Calculated properties

- chalcopyrite AgGaS2: DFT-r2SCAN volume 22 Å³/atom [observed: volume 21.30 Å³/atom (diffraction)]
- La2YGe (P4/mmm, No. 123): DFT-HSE06 volume 28 Å³/atom
- FeGaGe (F-43m): r2SCAN-L (remark: doubtful: a missing or small moment may come from starting with too little spin, or none) volume 15 Å³/atom
- SrMgHgN2 (I4mm, No. 107): HSE12s volume 17 Å³/atom
- CeAgGe (P6_3mc, No. 186): PET-OMat-S (machine-learned potential) volume 23 Å³/atom [observed: volume 22.98 Å³/atom (diffraction)]
- Hg6ZnS2Se5 (R3m, No. 160): vdW-DF-cx volume 28 Å³/atom
- SrCa2Si (P4/mmm): DFT-PBEsol volume 33 Å³/atom
- Mg2Cd2Zn2Se3S3 (P1, No. 1): HISS volume 24 Å³/atom
- SrMg3SnN4 (Cm): SevenNet-0 (machine-learned potential) volume 15 Å³/atom
- LaYTl2Te3S (Pm, No. 6): DFT-PBEsol volume 33 Å³/atom
- Mg3BAsO3 (P6_3/mmc, No. 194): DFT-r2SCAN volume 13 Å³/atom
- Sr2MgAl (P4mm, No. 99): HISS volume 35 Å³/atom
- L12 YAl3: DFT-PBEsol volume 19 Å³/atom
- AgGeSb (P2_13, No. 198): DFT-HSE06 (remark: doubtful: this method may have relaxed the cell to another structure than the given one) volume 24 Å³/atom
- IrCuMg4 (P4/mmm, No. 123): DFT-r2SCAN volume 20 Å³/atom
- Na2LiVS2Se2 (P2, No. 3): r2SCAN+D3(BJ)-ATM volume 35 Å³/atom